Task: estimate the PET-OMAD-S (machine-learned potential) result for rhombohedral tetraindium triselenide (space group R3̄m, rhombohedral).
Answer: single-crystal elastic constant C44 24.02 GPa, νH 0.345, vL (polycrystal) 3.330 km/s, vt (polycrystal) 1.621 km/s and Debye temperature from elastic constants 184.7 K
Measurements on In4Se3 (Pnnm) find a Poisson's ratio of 0.25 (powder, ultrasonic sound velocities), a longitudinal speed of sound of 3.15 km/s (polycrystal, ultrasonic measurement), a transverse speed of sound of 1.81 km/s (polycrystal, ultrasonic measurement) and a Debye temperature of 198 K (from elastic constants, ultrasonic pulse-echo).

Task: estimate the HSE06 hybrid DFT result for RbMoO3Cl (space group P21/m) (remark: doubtful: it includes the strain energy of another functional's geometry).
Answer: ΔEf -1.80 eV/atom

Q: What does rev-vdW-DF2 give for monoclinic Sb₂Ga₂SSe₅ (space group Cm, monoclinic) (uniaxially strained by +0.75% along [001])?
A: The V/N is 24.7 Å³ per atom.

Q: What does r2SCAN meta-GGA give for trigonal CuZnO₂ (space group P3m1, trigonal) (uniaxial [11̄00] strain of +2%, laterally clamped)?
A: The density of states within about 0.2 eV of the Fermi energy is 0.704 states/eV per atom, the avg. Fermi velocity vF is 2.111 10⁵ m/s, the energy relative to the unstrained structure is 2.717 meV atom⁻¹ and the uniaxial stress (tension positive) is 3.877 GPa.

Task: estimate the DFT (PBEsol) result for tetragonal Hg₂Zn₅S₇ (space group I4̄m2, tetragonal).
Answer: calculated smallest direct gap 0.754 eV

Task: estimate the r2SCAN meta-GGA result for Hf4ZrTi3O4 (space group Cm) (-0.8% biaxial strain in the (010) plane).
Answer: V/N 14.1 Å³ per atom

Q: What does HSE06 hybrid DFT give for Z-phase TaCrN (space group P4/nmm) (remark: doubtful: it includes the strain energy of another functional's geometry)?
A: The ΔEf is -0.56 eV/atom.

Q: What does r2SCAN meta-GGA give for trigonal Li₂Ti₇Nb₆O₃₀ (space group P3, trigonal) (uniaxially strained by -4.5% along [11̄00]) (remark: doubtful)?
A: The CBM effective mass is 3.16 mₑ.

Task: estimate the GFN1-xTB (tight binding) result for InB4N2As3 (space group R3m).
Answer: V/N 11.7 Å³ per atom

Task: estimate the r2SCAN meta-GGA result for orthorhombic Sc₄CoNi₃ (space group Pmm2, orthorhombic).
Answer: density of states within about 0.2 eV of the Fermi energy 0.780 states/eV per atom

Task: estimate the HSE06 hybrid DFT result for monoclinic disilver carbonate (uniaxially strained by -1.5% along [100]).
Answer: calculated smallest direct gap 2.682 eV

Q: What does WC give for Sc2AgLi (space group Cmcm)?
A: The density of states within about 0.2 eV of the Fermi energy is 1.109 states/eV per atom.